Simulation summary

Crystal; Space group; Case; Theory; Result; observed
rhombohedral CuNbO3; No. 161; -; r2SCAN+rVV10; volume 11 Å³/atom; CuNbO3 (C2/m): volume 13.54 Å³/atom (diffraction)
HfTi2C; Cmmm; -; PET-MAD, quasi-harmonic to first order (on a structure that the potential relaxed and DFT didn't); "mean linear thermal expansion at 300 K by a learned potential 6.3 10⁻⁶/K; mean linear thermal expansion from 300 to 1000 K by a learned potential 7.2 10⁻⁶/K; mean Grüneisen parameter at 300 K by a learned potential 1.14; thermal expansion along a at 300 K by a learned potential 1.2 10⁻⁶/K; thermal expansion along b at 300 K by a learned potential 10.5 10⁻⁶/K; thermal expansion along c at 300 K by a learned potential 7.3 10⁻⁶/K"; -
SrTeO3; P1; no spin; r²SCAN; volume 17 Å³/atom; SrTeO3 (C2): volume 17.89 Å³/atom (295 K, diffraction)
tetragonal CsScPb; No. 129; -; HSE; calculated band gap 1.2 eV; -
hexagonal CrBe2; No. 194; -; r²SCAN; "largest atomic moment 2.65 μB; magnetisation 0.00 T; lead of parallel spins over the best other order -369 meV per magnetic atom"; -
tetragonal Zr2RhIrBi2; No. 122; -; r2SCAN+rVV10; calculated band gap 1.1 eV; -
tetragonal SrIr2Si2; No. 139; -; r2SCAN+rVV10; "density 9.96 g/cm³; energy above competing phases -127 meV/atom; cohesive energy 6.30 eV/atom; states at Fermi level 0.24 per eV per atom"; -
tetragonal Ta2O5; No. 141; -; GGA-PBEsol; net magnetic moment 0.0 μB/atom; -